Simulation summary

We ran optPBE-vdW on monoclinic Sr3CuPtO6 (C2/c) (remark: not the ground state) and found that its largest spin moment on one atom is 0.539 μB.
When Ru substituting for Rh in ScHfIrRh (F-43m) (1 in 8) is calculated with DFT (PBEsol), the substitution energy is 0.38 eV.
When the (10-10) surface of Y3Au2Ag3 (P-62m) (12.8 Å film) is calculated with DFT (r2SCAN), the mean distance to the nearest neighbour is 2.914 Å, the distance between the film's outermost nuclei is 10.96 Å and the shortest distance between two atoms is 2.865 Å.
We ran PBEsol+D4 on a neutral Np vacancy in NpN (Fm-3m) (32-atom cell) and found that its density of states within about 0.4 eV of the Fermi level is 1.960 states/eV per atom, its spin polarisation near the Fermi level is 68.56 % and its largest spin moment on one atom is 2.346 μB.
We ran r²SCAN-L on a neutral native La interstitial in hexagonal BaLaTe2 (P63/mmc) (vs. pure elements, 32 atoms/cell) (remark: doubtful: it includes the strain energy of another functional's geometry) and found that its defect formation energy is 3.18 eV.
We ran r²SCAN+SOC on As substituting for P (site 1 of 3) in orthorhombic Ca2Ir3RhP4 (C222) (1 in every 12 substituted) and found that its density of states within about 0.4 eV of the Fermi level is 0.405 states/eV per atom.
We ran DFT (PBEsol) on neutral Cu at an interstitial site in cubic Fr2NiCl6 (Fm-3m) (vs. pure elements, 36 atoms/cell) and found that its defect formation energy is -0.38 eV.
We ran DFT (LDA) on a (11-20)-oriented surface of trigonal SrTa2O6 (P-31m) (slab thickness = 10.6 Å) and found that its ionization energy is 7.89 eV.
We ran r²SCAN+D3(BJ) on a neutral native Mg interstitial in tetragonal Mg2AgGeTe4 (I-42m) (vs. pure elements, 32 atoms/cell) and found that its defect formation energy is -1.47 eV.
We ran DFT (LDA) on the (10-10) surface of Ti3Ni3Ge2Si (P-62m) (5.3 Å film) (remark: doubtful: it includes the strain energy of another functional's geometry) and found that its surface energy is 2.73 J/m2.
We ran r²SCAN+rVV10+SOC on Cu substituting for Ag in cubic ZrNi4Ag (F-43m) (1 in every 4 substituted) and found that its density of states within about 0.4 eV of the Fermi level is 0.682 states/eV per atom.
When a (110)-oriented surface of tetragonal MgHf4Zn5 (P4/mmm) (slab thickness = 9.1 Å) is calculated with DFT (PBEsol), the surface energy is 1.67 J/m2.
We ran hybrid DFT (HSE06) on Ge substituting for Sn (site 2 of 2) in MgSn4Se5 (C2/m) (1 in 12) and found that its density of states within about 0.4 eV of the Fermi level is 0.028 states/eV per atom.
We ran DFT (PBEsol) on tetragonal Hg3ZnSe4 (I-42m) and found that its volume is 27.2 Å³/atom.
We ran BLYP on a neutral Ta vacancy defect (next to 2 Ir and 6 Mo) in orthorhombic Ta4Mo3Ir (Pmmm) (vs. pure elements, 32 atoms/cell) (remark: doubtful: it includes the strain energy of another functional's geometry) and found that its defect formation energy is 3.12 eV.
When a (0001)-oriented film of Li (thickness ~15 Å, Mn replacing the outermost Li atoms) is calculated with DFT (LDA), the density of states within about 0.2 eV of the Fermi level is 0.783 states/eV per atom, the spin polarisation near the Fermi level is -42.48 % and the largest spin moment on one atom is 3.739 μB.
We ran hybrid DFT (HSE06) on the (010) surface of Pd3Au2Al (Cmmm) (12.4 Å film) and found that its work function is 4.84 eV.
When a (001)-oriented surface of tetragonal Mg8Bi (I4/mmm) (slab thickness = 8.9 Å) is calculated with MS-PBEl (remark: doubtful), the density of states within about 0.2 eV of the Fermi level is 0.524 states/eV per atom.
We ran MACE-MPA-0 (machine-learned potential) on monoclinic ZrNbNO3 (P21) (remark: without LO-TO splitting) and found that its top optical phonon is 710 cm-1.
We ran DFT (r2SCAN) on monoclinic MgSnGe2O6 (C2/c) and found that its volume is 14.3 Å³/atom.
When a (010)-oriented surface of orthorhombic Pt6Ge3Si (Amm2) (slab thickness = 3.5 Å) is calculated with hybrid DFT (HSE06), the ionization energy is 5.12 eV.
When a (001)-oriented surface of cubic Al12Si (Im-3) (slab thickness = 7.6 Å) is calculated with hybrid DFT (HSE06), the computed band gap is 0.00 eV.
We ran hybrid DFT (HSE06) on Sn5SiN8 (Pm) and found that its mean distance from Si to its 4 nearest neighbours is 1.811 Å and its mean distance from Sn to its 4 nearest neighbours is 2.024 Å.
When orthorhombic Ba3Pb5 (Cmcm) is calculated with DFT (r2SCAN), the lattice constant a is 11.30 Å, the lattice constant b is 9.241 Å and the lattice constant c is 11.45 Å. As measured, Ba3Pb5 (Cmcm) has a = 11.154, b = 9.049, c = 11.37 Å (structure refinement, on the paper's own axes).